Simulation summary

GGA-PBEsol gives monoclinic CoPtRu2Si4 (No. 6) a Ru-site bond length averaged over the 10 nearest neighbours of 2.610 angstrom.
WC gives wurtzite GaP an atomic volume of 20.6 Å3/atom. In experiments on GaP (F-43m), the volume is 20.24 Å³/atom (diffraction).
r²SCAN gives orthorhombic ordered InTe0.5S0.5 (No. 69) a lattice parameter a of 6.985 angstrom, a unit-cell parameter b of 11.75 angstrom, a c of 11.77 angstrom, a ρ of 5.355 g/cm^3, a mean distance to the closest neighbouring atom of 2.829 angstrom and a shortest bond length from S to its first coordination sphere of 2.504 angstrom.
PET-MAD-S 1.6 (machine-learned potential) predicts that orthorhombic Nb2Si4TaTi (No. 25) has an atomic volume of 15.6 Å3/atom.